Calculated properties

formula; space group; system; theory; remark; result; experiment
GaBP2; No. 115; -; PBEsol; doubtful: the gap is so narrow that the bands may be inverted; hole mass (harmonic mean over directions) 0.237 m_e; -
Sc3V3Tl2C2; P-4m2; +0.5% biaxial strain in the (110) plane; PBE; -; "density of states within about 0.2 eV of the Fermi level 0.558 states/eV per atom; spin polarisation near the Fermi level -3.59 %; largest spin moment on one atom 1.084 μB; energy relative to the unstrained cell 0.548 meV/atom; mean in-plane stress, positive in tension 1.220 GPa"; -
BC2N; No. 25; -0.75% equibiaxial strain in (100); SevenNet-0+D3(BJ) (machine-learned potential); without LO-TO splitting; top optical phonon 1136 cm-1; -
Ge2Si; I4/mmm; -; GFN1-xTB (tight binding); doubtful: it relaxed to a cell whose proportions differ from the given one's by over 8%; volume 21.1 Å³/atom; -
TiNiSi; F-43m; on the lattice of VNiSi; r2SCAN; -; net moment 0.00 μB/atom; -
BN; No. 187; +2% equibiaxial strain in (0001); r2SCAN+rVV10; -; volume 9.1 Å³/atom; unstrained BN (F-43m): volume 5.91 Å³/atom (diffraction)
HfVO4; P21; +2% biaxial strain in the (010) plane; PBE; -; "lattice constant a 5.708 Å; lattice constant b 4.653 Å; lattice constant c 5.746 Å; density 6.971 g/cm³; mean distance to the nearest neighbour 1.912 Å; shortest distance from V to its first shell of neighbours 1.797 Å"; -
orthorhombic InS; No. 58; +3% [100]/[001] shear strain; SevenNet-0 (machine-learned potential); doubtful: it relaxed to a cell whose proportions differ from the given one's by over 8%; lowest optical phonon at the zone centre (negative if imaginary) 27.70 cm⁻¹; -
YIn4N5; No. 139; -; LDA; -; density of states within about 0.2 eV of the Fermi level 0.130 states/eV per atom; -
Hf2ZrTiN4; Cm; +1.6% biaxial strain in the (001) plane, other dimensions held; PBE; -; "density of states within about 0.2 eV of the Fermi level 0.404 states/eV per atom; energy relative to the unstrained cell 10.32 meV/atom; mean in-plane stress, positive in tension 9.310 GPa"; -
Ta5TiC6; No. 12; +2.4% equibiaxial strain in (001); SevenNet-0 (machine-learned potential); -; volume 11.4 Å³/atom; -
hcp Pd; No. 194; -; PBEsol; -; volume 14.6 Å³/atom; Pd (Fm-3m): volume 14.71 Å³/atom (diffraction)